At the DFT-LDA level, Ag3In3SnSb (Pm) (+1.2% biaxial strain in the (010) plane) shows an E_strained − E_unstrained of 1.138 meV per atom and a mean biaxial stress (tension positive) of 0.527 GPa.
According to DFT (r2SCAN), InAlPSb (P3m1) (-2.4% biaxial strain in the (10-10) plane) has a DOS near EF (about ±0.2 eV) of 0.032 states/eV per atom, an E_strained − E_unstrained of 12.19 meV per atom and a mean biaxial stress (tension positive) of -3.033 GPa.
At the DFT (PBEsol) level, monoclinic TaVO5 (P21/m) (+6.75% [100]/[010] shear strain) shows a computed minimum direct band gap of 1.611 eV.
According to B3LYP, tetragonal Hf2GeSiO8 (I-4m2) (in the Hf2SnSiO8 lattice) has a computed E_gap of 6.44 eV.
At the MACE-MPA-0 (machine-learned potential) level, rhombohedral SrAl2ZrO6 (R32) shows an atomic volume of 10.5 Å³/atom.
At the DFT (PBEsol) level, orthorhombic LaZn2Pt3 (Cmmm) (+0.8% [010] uniaxial strain) shows an atomic volume of 17.8 Å³/atom.
At the MACE-MPA-0 (machine-learned potential) level, Cd2MnSeTe2 (Imm2) (-3% biaxial strain in the (001) plane) shows an E_strained − E_unstrained of 7.556 meV per atom and a mean biaxial stress (tension positive) of -1.222 GPa.
According to PET-OMAD-S (machine-learned potential), monoclinic Cd3STe2 (Cm) (under biaxial strain of +1.2% in the (001) plane) has an atomic volume of 31.2 Å³/atom.
At the DFT (PBEsol) level, PbSiGe2 (Pmm2) (on the lattice of SnSiGe2) shows an arithmetic mean of the Voigt and Reuss shear moduli of 32.69 GPa, a modulus of elasticity (Hill average) of 84.74 GPa, a ν_VRH of 0.296, a vL (polycrystal) of 4.208 km s⁻¹, an aggregate shear-wave velocity VS of 2.266 km s⁻¹ and an elastic Debye temperature θD of 258.2 K.
According to DFT (PBE), CuIn2O4 (Fd-3m) has a magnetic moment per atom of 0.14 Bohr magnetons per atom.
According to PET-OMat-S (machine-learned potential), hcp Ni (P63/mmc) has an elastic Debye temperature θD of 442.1 K. As measured, Ni (phase not stated) has a Debye temperature of 450 K (low temperature limit).
At the DFT (PBEsol) level, gallium monoarsenide (GaAs) (in the GaP lattice) shows a direction-averaged optical dielectric constant of 11.91, an orientationally averaged refractive index in the long-wavelength limit of 3.452 and an optical birefringence (extraordinary minus ordinary) of 0.000. As measured, unstrained GaAs (F-43m) has a refractive index of 3.3 (below the gap). As measured, unstrained GaAs (cubic, F-43m) has an electronic permittivity of 10.9.
At the DFT (PBE) level, orthorhombic WNbSi4 (Cmme) shows an E_f of -0.40 eV atom⁻¹.
According to DFT-LDA, MnSnO3 (R3c) (+2% biaxial strain in the (0001) plane) has a highest spin moment of any atom of 4.256 μ_B.
At the DFT (PBE) level, SnGeSiS6 (Cc) (at 1 GPa) shows a computed E_gap of 1.71 eV.
According to DFT (r2SCAN), grattarolaite (Fe3PO7) (R3m) (remark: not the ground state; without LO-TO splitting) has a highest-frequency Γ mode without LO–TO splitting of 1057 cm^-1.
According to GW (G₀W₀@PBE), trigonal lanthanum(III) oxide (La2O3) (P-3m1) has a computed E_gap of 5.34 eV. Experiment gives it a band gap of 6.0 eV.
At the DFT (PBE) level, orthorhombic ZrTiSi2 (Cmmm) (in the NbTiSi2 lattice) shows a ⟨dNN⟩ of 2.559 Å and an average distance from the Zr site to its 12 nearest neighbors of 2.867 Å.
At the rigid-ion Morse (force field) level, hexagonal MgZnO2 (P-6m2) (under biaxial strain of -1.5% in the (10-10) plane) shows an atomic volume of 10.9 Å³/atom.
At the DFT (PBE) level, palladium (Pd) (under an applied pressure of 6 GPa) shows an atomic volume of 15.0 Å³/atom. Experiment gives Pd (Fm-3m) at ambient pressure a volume of 14.75 Å³/atom (diffraction).
At the DFT (PBE) level, Ta5WC2N4 (Cm) shows an average distance from the W site to its 3 nearest neighbors of 2.018 Å.
According to GFN1-xTB (tight binding), monoclinic WSSe (Cm) (under biaxial strain of +1.6% in the (100) plane) has a harmonic average of the effective mass of holes over crystal directions of 0.675 m_0, an E_strained − E_unstrained of 6.104 meV per atom and a mean biaxial stress (tension positive) of 3.322 GPa.
According to DFT (PBE), Ba2CaMoO6 (Fm-3m) (-1.5% biaxial strain in the (001) plane) has a density ρ of 5.689 g/cm^3, a ⟨dNN⟩ of 2.163 Å, a shortest Ba–neighbor distance in the first coordination shell of 2.950 Å, a d_max from Ba to its first coordination shell of 2.985 Å and a lattice strain perpendicular to the (001) planes of 0.861 %.
At the rev-vdW-DF2 level, a free-standing 2D crystal of SnPbSeTe shows a ⟨dNN⟩ of 2.884 Å, a geometric thickness (center to center of the outermost atoms) of 9.103 Å, an a of 4.471 Å, a lattice parameter b of 4.526 Å and an average distance from the Pb site to its 3 nearest neighbors of 3.027 Å.
At the PBE+D3(BJ) level, trigonal Mo2S3Se (P3m1) (-0.5% [1-100] uniaxial strain) shows an E_strained − E_unstrained of 0.330 meV per atom and a uniaxial stress σ (positive in tension) of -1.046 GPa.
According to DFT (r2SCAN), cubic niobium(III) nitride has a DOS near EF (about ±0.2 eV) of 0.474 states/eV per atom, an arithmetic mean of the Voigt and Reuss shear moduli of 124.8 GPa, a modulus of elasticity (Hill average) of 331.8 GPa, an elastic constant C11 of 674.1 GPa, an elastic constant C12 of 149.9 GPa and an elastic constant C44 of 72.02 GPa. In experiments on it, the shear modulus is 165 GPa (Voigt average of elastic constants measured by neutron scattering), the Young's modulus is 360 GPa (cubic, 298 K), the C11 is 608 GPa (295 K, neutron scattering), the C12 is 134 GPa (295 K, neutron scattering) and the C44 is 117 GPa (295 K, neutron scattering).
At the DFT (PBEsol) level, hexagonal LaGa2 (P6/mmm) (under biaxial strain of -0.5% in the (0001) plane) shows a lattice strain perpendicular to the (0001) planes of 0.394 %.
According to RPBE, RbYCr2O6 (P4/mmm) (-3.6% uniaxial strain along [100]) has a computed E_gap of 0.00 eV.
At the PBE+U level, monoclinic LiMn2PbF9 (C2/c) shows a magnetic moment per atom of 0.61 Bohr magnetons per atom.
According to DFT (PBEsol), half-Heusler YNiBi (F-43m) has a vL (polycrystal) of 4.250 km s⁻¹, an aggregate shear-wave velocity VS of 2.465 km s⁻¹ and an elastic Debye temperature θD of 291.8 K.
According to DFT-LDA, cubic sodium tetraselenoantimonate (I-43m) has an atomic volume of 24.3 Å³/atom. Experimentally, it has a volume of 26.38 Å³/atom (diffraction).
According to LAK, orthorhombic barium nickel tetrafluoride (BaNiF4) (Cmc21) (-1.5% [100] uniaxial strain) has a highest spin moment of any atom of 1.785 μ_B. In the lab, unstrained BaNiF4 (orthorhombic, Cmc21) shows an ordered moment of 1.96 μB (for Ni, 4.2 K).